Calculated properties

When ordered Si0.5Ge0.5 [P-3m1, no. 164] ((0001) biaxial strain, ε = -0.75%) is calculated with DFT (r2SCAN), the volume is 21.1 Å³ per atom.
When MgSe [R3m, no. 160] is calculated with DFT (PBEsol), the shear modulus (Hill average) is 14.80 GPa, the Young's modulus (Hill average) is 40.27 GPa, the energy relative to the zinc blende structure is -3.51 meV/atom, the Poisson's ratio (Hill average) is 0.360 and the longitudinal speed of sound in a polycrystal is 4.546 km/s.
When ordered MgS0.5Se0.25Te0.25 [P4mm, no. 99] is calculated with DFT (LDA) (remark: doubtful: it includes the strain energy of another functional's geometry), the energy of formation is -1.26 eV per atom.
We ran DFT (r2SCAN) on HfTiPd [P4/nmm, no. 129] and found that its volume is 17.6 Å³ per atom.
When L12 TiPt3 [Pm-3m] is calculated with WC+SOC (remark: doubtful), the density of states within about 0.2 eV of the Fermi level is 0.441 states/eV per atom.
When Nb6Pt3CuNi2 [C2/m, no. 12] is calculated with DFT (PBEsol), the longitudinal speed of sound in a polycrystal is 5.309 km/s, the transverse speed of sound in a polycrystal is 2.688 km/s and the elastic Debye temperature is 363.9 K.
We ran hybrid DFT (HSE06) on alpha-NaFeO2 [R-3m] (remark: not the ground state) and found that its volume is 10.6 Å³ per atom. Experiment gives NaFeO2 (Pna21) a volume of 13.60 Å³/atom (diffraction).
When BaAlZn2Ga2 [P-3m1, no. 164] (in the BaMgZn2Ga2 lattice) is calculated with hybrid DFT (HSE06), the calculated band gap is 0.00 eV.